Computed values

* LaMgP2 in P21/c, #14: HSE06 computed bandgap energy 0.34 eV
* Bi2Ge4Se5S2 in Cm: HSE06 computed bandgap energy 0.76 eV
* AuNa in Fm-3m, #225: HSE06 computed bandgap energy 1.33 eV
* Bi2S3 in P63mc, #186: r2SCAN+rVV10 computed bandgap energy 1.01 eV; vs measured: Bi2S3 (phase not stated): band gap 1.3 eV (direct, approximate)
* BaPdP2O7 in Pnma: HSE06 computed bandgap energy 3.25 eV
* Cr2FO3 in Pmn21, #31: r²SCAN computed bandgap energy 0.00 eV
* Sr2MgOsO6 in I4/m: r²SCAN computed bandgap energy 0.00 eV
* ZrSnTe3 in Fddd: r²SCAN computed bandgap energy 0.78 eV
* AgBr in P4/nmm, #129: DD-RSH-CAM with spin-orbit coupling computed bandgap energy 3.23 eV; vs measured: AgBr (Fm-3m): band gap 2.5 eV (powder, UV-vis diffuse reflectance)
* La3Ga5O12 in Ia-3d: G0W0 with spin-orbit coupling computed bandgap energy 5.32 eV
* GeSe3Si in C2/m, #12: DD-r2SCANH with spin-orbit coupling computed bandgap energy 1.82 eV
* BeHgSe4Zn2 in I-4, #82: DD-RSH-CAM with spin-orbit coupling computed bandgap energy 2.35 eV
* DyS6Ta3 in P6322, #182: HSE06 (remark: 4f levels left out) computed bandgap energy 0.87 eV
* Cu3Ga2O6Sc in P-3m1, #164: r2SCAN+U computed bandgap energy 1.66 eV
* Mo3Re3Tc2Zr4 in Amm2, #38: r²SCAN computed bandgap energy 0.00 eV
* Al3Hf in P4/mmm, #123: r²SCAN computed bandgap energy 0.00 eV; vs measured: Al3Hf (I4/mmm): band gap 0 eV (metallic, no gap)
* Mo3Te4Zn in P1, #1: r2SCANh computed bandgap energy 0.97 eV
* YScO2(O2) in Cm: an optimally tuned hybrid with spin-orbit coupling computed bandgap energy 6.60 eV
* Mg5ZrTa2N8 in Cm: HSE06 computed bandgap energy 3.96 eV
* ordered Cd0.25Zn0.75Sb2 in P21, #4: HSE06 computed bandgap energy 1.25 eV
* F4LuNa in P4/nbm, #125: r²SCAN computed bandgap energy 7.06 eV
* Al2B2Mg in P-3m1, #164: r2SCAN+rVV10 computed bandgap energy 0.00 eV
* CuF24Ni8 in P1, #1: r²SCAN computed bandgap energy 0.27 eV
* Hf3S5Te in P31m, #157: DD-RSH-CAM with spin-orbit coupling computed bandgap energy 1.50 eV